DFT results

[r2SCAN+U] Ba2Sr2Ni8V7MoO32 in P1: largest site-resolved magnetic moment = 1.69 Bohr magnetons, net magnetization = 0.00 T, energy by which FM order is favored over the best competing order = -8 meV per magnetic atom
[r2SCAN+rVV10] Rb3NbTeS3 in Pnma: E_compound − E_competing phases = 11 meV per atom
[DFT (r2SCAN)] (20-21) LaNiIn surface in P-62m, non-spin-polarized: specific surface energy = 1.00 J/m2
[hybrid DFT (HSE06)] La3O4Cl in P4/mmm: calculated energy band gap = 3.92 eV
[r2SCAN+rVV10] Li4MgIn2GeTe2S6 in P2: mean atomic volume = 23.5 A^3/atom
[DFT (r2SCAN)] KCuZnTiS4 in Ama2: magnetic moment per atom = 0.00 μB per atom
[DFT (r2SCAN)] MgScHf2N4 in Pmma: incompressibility = 232 GPa
[r2SCAN+rVV10] Cs2AgVTe4 in Fddd: mean atomic volume = 38.6 A^3/atom
[DFT (r2SCAN)] TlAgI2 in I4/mcm: shear elastic modulus = 9 GPa, elastic modulus = 23 GPa
[DFT (r2SCAN)] Li4Mg24Zn8Hf3O40 in P1: shear elastic modulus = 96 GPa, elastic modulus = 240 GPa
[DFT (r2SCAN)] RaAl4 in I4/mmm: shear elastic modulus = 36 GPa, elastic modulus = 88 GPa
[DFT (r2SCAN)] (110) ScSnSbO6 surface in P42nm: specific surface energy = 1.28 J/m2
[DFT (r2SCAN)] La3Ni7Ge in Pn-3m: calculated density = 8.21 g/cm^3, E_compound − E_competing phases = 75 meV per atom, cohesive energy (E_coh) = 4.71 eV per atom, Fermi-level density of states = 0.46 per eV per atom
[DFT (r2SCAN)] ScTiNiSi2 in C2/m: calculated density = 4.62 g/cm^3, E_compound − E_competing phases = 51 meV per atom, cohesive energy (E_coh) = 5.36 eV per atom, Fermi-level density of states = 0.64 per eV per atom
[DFT (r2SCAN)] C15 HfMo2: mean atomic volume = 17.9 A^3/atom; vs measured: volume = 17.97 Å³/atom (diffraction)
[DFT (r2SCAN)] chalcopyrite copper gallium sulfide: calculated energy band gap = 1.25 eV; vs measured: band gap = 2.43 eV (chalcopyrite, 300 K)
[DFT (r2SCAN)] (10-1) Sr16PdSn7O32 surface in P2/m: specific surface energy = 1.04 J/m2
[r2SCAN+U] Ba3CdFe4(SO4)8 in P1: calculated density = 3.88 g/cm^3, E_compound − E_competing phases = 36 meV per atom
[DFT (r2SCAN)] PdAg2S in Cmcm, (110) surface: specific surface energy = 0.60 J/m2
[r2SCAN+rVV10] (100) PbGaF7 surface in P21, atoms: as cut: semilocal IP = 9.55 eV, electron affinity Eea calculated with a semilocal XC functional = 7.37 eV
[DFT (r2SCAN)] ScTi6N9 in R-3: magnetic moment per atom = 0.00 μB per atom
[DFT (r2SCAN)] YCu6O8Cl in Fm-3m: incompressibility = 157 GPa
[r2SCAN+rVV10] spinel magnesium indium selenide: incompressibility = 61 GPa
[DFT (r2SCAN)] Ti6Sn2H in I4/mmm: magnetic moment per atom = 0.00 μB per atom
[r2SCAN+rVV10] In2SeS2 in Cc: mean atomic volume = 26.4 A^3/atom
[DFT (r2SCAN)] CoCuGa2Ge in P3m1: ΔHf = -0.08 eV per atom
[DFT (r2SCAN)] Dy5Lu3Ir2Al2 in F-43m: shear elastic modulus = 34 GPa, elastic modulus = 88 GPa
[DFT (r2SCAN)] coesite (SiO2) in C2/c: ε∞ (r2SCAN) = 2.54; vs measured: SiO2 (phase not stated): electronic permittivity = 2.3 (from n squared)
[DFT (r2SCAN)] (021) Ga2BAs3 surface in Cc: specific surface energy = 0.86 J/m2
[DFT (r2SCAN)] Ca8La8Pd48C in P4/mmm, non-spin-polarized: ΔHf = -0.67 eV per atom
[r2SCAN+rVV10] KBaBi in P63/mmc: mean atomic volume = 40.0 A^3/atom
[LDA against the same mixture] Tb6Mg23 in Fm-3m, compare: mixture: E(compound) − E(competing-phase mixture) in DFT-LDA = 39 meV per atom